{"compound": "CrN", "space_group": "I4/mmm", "experiment": "CrN (Fm-3m): volume 8.92 Å³/atom (diffraction)", "method": "AM05", "cell volume per atom [Å³/atom]": 8.4}
{"compound": "MgZnAg2", "space_group": "Fm-3m", "method": "LAK", "near-Fermi-level density of states (DOS, window half-width ≈ 0.2 eV) [states/eV per atom]": 0.259, "mean magnitude of the group velocity on the Fermi surface [10⁵ m/s]": 13.84}
{"compound": "CoNiW2Sb4", "space_group": "P-3m1", "method": "PBEsol", "single-crystal elastic constant C33 [GPa]": 250.6, "single-crystal elastic constant C44 [GPa]": 127.3, "VRH Poisson's ratio": 0.290, "longitudinal wave velocity of the polycrystalline aggregate [km/s]": 4.773, "aggregate shear-wave velocity V_S [km/s]": 2.595, "elastic Debye temperature θ_D [K]": 328.0}
{"compound": "LaY4Ta2O12", "space_group": "Cm", "method": "r2SCAN", "average distance from La to its 6 nearest neighbors [Å]": 2.437, "average distance from Y to its 6 nearest neighbors [Å]": 2.336}
{"compound": "Nb2Ni2SiGe", "space_group": "Imma", "method": "WC", "theoretical electronic band gap [eV]": 0.00}
{"compound": "Ba2HfS2Te2", "space_group": "I4/mmm", "method": "AM05", "remark": "doubtful: the gap is so narrow that the bands may be crossed or inverted", "theoretical electronic band gap [eV]": 0.12}
{"compound": "Sc4PdAg", "space_group": "Cmmm", "method": "r2SCAN", "cell volume per atom [Å³/atom]": 21.3}
{"compound": "BaAgSi", "space_group": "P63/mmc", "method": "PBEsol", "in-plane ρλ product [10⁻¹⁶ Ω m²]": 10.91, "ρ_0λ along c [10⁻¹⁶ Ω m²]": 41.78, "VRH Poisson's ratio": 0.321, "longitudinal wave velocity of the polycrystalline aggregate [km/s]": 3.774, "aggregate shear-wave velocity V_S [km/s]": 1.938, "elastic Debye temperature θ_D [K]": 215.7}
{"compound": "CsSrBiBr6", "space_group": "P312", "method": "r2SCAN", "theoretical E_g (direct) [eV]": 4.051}
{"compound": "ScRhZnCd3", "space_group": "R3m", "method": "r2SCAN", "remark": "doubtful: the gap is so narrow that the bands may be crossed or inverted", "theoretical electronic band gap [eV]": 0.14}
{"compound": "Zr4Sc2C3", "space_group": "C2/m", "method": "r2SCAN", "cell volume per atom [Å³/atom]": 17.4}
{"compound": "YCuS2", "space_group": "P-42_1m", "method": "PBEsol", "E_form [eV per atom]": -1.39}